Computed values

With PBEsol, we obtain for HfZr3CN3 (P4mm) a density of states within about 0.2 eV of the Fermi level of 0.306 states/eV per atom, a shear modulus (Hill average) of 172.9 GPa, a Young's modulus (Hill average) of 425.7 GPa, an elastic constant C11 of 480.6 GPa, an elastic constant C12 of 208.3 GPa and an elastic constant C13 of 105.6 GPa. With r2SCAN+D3(BJ), we obtain for SiSe2 (Ibam) (under 8 GPa) a lowest optical phonon at the zone centre (negative if imaginary) of 101.3 cm⁻¹. Calculations on the lutetium lead oxide Lu6Pb3O2 (I4/mmm) with PBEsol yield a formation energy of -1.36 eV per atom. Calculations on Cs2Ca2SbBi (P4mm) with PBEsol (remark: doubtful) yield a hole mass (harmonic mean over directions) of 2.496 m_e. Calculations on the zinc vanadium oxide ZnV2O6 (Amm2) (under 8 GPa) with r2SCAN+D3(BJ) yield a calculated smallest direct gap of 1.927 eV. Experiment gives ZnV2O6 (C2/m) at ambient pressure a smallest direct gap of 2.6 eV (powder, diffuse reflectance). With r2SCAN, we obtain for MgTaCu2 intermetallic (P4/mmm) a density of states within about 0.2 eV of the Fermi level of 0.566 states/eV per atom, a mean Fermi velocity of 5.951 10⁵ m/s, a Drude plasma energy (mean over directions) of 6.437 eV, a Drude plasma energy (in the basal plane) of 6.903 eV, a Drude plasma energy (along c) of 5.386 eV and a resistivity times mean free path, ρλ (mean over directions) of 8.206 10⁻¹⁶ Ω m². With r2SCAN, we obtain for AlGa3GeO8 (Cm) a mean electronic relative permittivity of 3.466 and a long-wavelength refractive index (mean over directions) of 1.862. Calculations on CuHf4GeN2 (P-6m2) with PBEsol yield a calculated band gap of 0.00 eV. With HSE06, we obtain for CaPb2SbBr2Cl (P4/mmm) a formation energy of -1.05 eV per atom. With LDA, we obtain for In3AlP2Sb2 (Pmm2) (on the lattice of In3AlP2As2) a calculated smallest direct gap of 0.427 eV. Calculations on KRb2TeH (P4/mmm) with HISS+SOC yield a calculated band gap of 3.29 eV. With PET-OMat-S (machine-learned potential), we obtain for the magnesium zinc telluride MgZn5Te6 (P3m1) (remark: without LO-TO splitting) a highest zone-center phonon of 276 cm⁻¹. Calculations on the hafnium niobium silicide Hf2NbSi (P4/mmm) with r2SCAN (remark: doubtful) yield a Drude plasma energy (along c) of 3.621 eV and a resistivity times mean free path, ρλ (along c) of 17.36 10⁻¹⁶ Ω m². With PBEsol, we obtain for A15 V3Sb (Pm-3n) a lowest optical phonon at the zone centre (negative if imaginary) of 110.7 cm⁻¹. With PBEsol, we obtain for the radium aluminum indium telluride RaAlInTe4 (I222) (-2.4% strain applied along the [100] axis) a volume of 36.2 Å³ per atom. Calculations on TiTaAu (P4/nmm) with rev-vdW-DF2 yield a volume of 17.2 Å³ per atom.